Computed values

| Crystal | Symmetry | Case | experimental value | Functional | Remark | Result |
|---|---|---|---|---|---|---|
| Pb2HfSnO6 | I4mm | at 2 GPa | - | mBJ | - | direction-averaged hole mass mh (harmonic mean) 0.775 m₀ |
| TaVS5 | P2/m, No. 10 | - | - | DFT-PBEsol | - | atomic volume 20.1 Å^3/atom |
| zincblende SiGe | F-43m, No. 216 | - | - | rSCAN | - | ΔE (vs. R-3m phase) 8.14 meV atom⁻¹ |
| PdBi | P6_3/mmc, No. 194 | - | density 11.88 g/cm³ (sobolevskite, X-ray density), a = 4.23, c = 5.69 Å (diffraction) | DFT-PBE | - | calculated density 11.27 g/cm³; mean nearest-neighbour (NN) spacing 2.877 angstrom; cell parameter a 4.309 angstrom; lattice parameter c 5.777 angstrom; avg. NN distance at the Pd site (8 neighbors) 2.880 angstrom |
| Ga2SeS | - | freestanding sheet | - | PW91 | doubtful | IP 6.23 eV |
| ZrSi3C4 | R3m | - | - | r²SCAN+rVV10 | - | calculated energy gap 1.31 eV |
| CdZn2Se3 | P3m1 | +1% uniaxial strain along [11-20] | - | DFT-r2SCAN | - | atomic volume 24.8 Å^3/atom |
| orthorhombic TiNiSi | - | - | a = 6.139 Å (powder, Guinier X-ray diffraction, on the paper's own axes) | DFT-PBE | - | cell parameter a 6.159 angstrom; unit cell dimension b 3.663 angstrom; lattice parameter c 7.030 angstrom; calculated density 5.638 g/cm³; mean nearest-neighbour (NN) spacing 2.401 angstrom; minimum first-shell distance around Ni 2.308 angstrom |
| SbY3O6 | R3, No. 146 | - | - | SevenNet-l3i5+D3(BJ) (machine-learned potential) | - | elastic constant C44 45.10 GPa; Poisson's ratio (Voigt–Reuss–Hill average) 0.319; speed of sound (longitudinal, polycrystalline) 5.282 km/s; shear sound speed (polycrystalline) 2.722 km/s; elastic Debye temperature θD 369.4 K |
| SnGeO4 | Cmmm, No. 65 | under biaxial strain of +1% in the (001) plane | - | DFT-PBEsol | - | calculated lowest direct bandgap 0.832 eV |
| Si3Ge2Sn | P3m1 | +1.5% uniaxial strain along [1-100] | - | DFT-PBE | - | atomic volume 24.2 Å^3/atom |
| fluorite-type CoSi2 | Fm-3m | at 6 GPa | - | DFT-PBE | - | softest optical mode frequency at q = 0 (negative if unstable) 345.2 cm-1 |
| In3GaSe2S2 | P3m1, No. 156 | under biaxial strain of +3% in the (0001) plane | - | PET-MAD-S 1.6+D3(BJ) (machine-learned potential) | - | atomic volume 27.6 Å^3/atom |
| rutile-type ruthenia | - | pressure: 1.5 GPa | RuO2 (P42/mnm): plasma energy 3.16 eV (in the basal plane, for light polarised along a, at 10 K and at room temperature, from optical reflectivity, on a single crystal); RuO2 (P42/mnm) at ambient pressure: plasma energy 5.22 eV (Drude term of Drude-Lorentz fit, bulk) | DFT-PBE | - | density of states N(E) averaged over approximately EF ± 0.2 eV 0.590 states/eV per atom; isotropically averaged Drude plasma energy 3.493 eV; intraband plasma energy for polarisation parallel to the basal plane 3.484 eV; c-axis Drude plasma frequency 3.511 eV; ρ0λ averaged over transport directions 12.14 10⁻¹⁶ Ω m²; ρλ figure of merit for basal-plane transport 12.46 10⁻¹⁶ Ω m² |
| CaSnO2 | P4mm, No. 99 | - | - | r²SCAN+rVV10 | doubtful: the cell is unstable against strain in DFT | elastic constant C44 7.36 GPa; Poisson's ratio (Voigt–Reuss–Hill average) 0.332 |
| Mg2AsBr | R3m | at 6 GPa | - | PBE+D3(BJ) | - | atomic volume 23.7 Å^3/atom |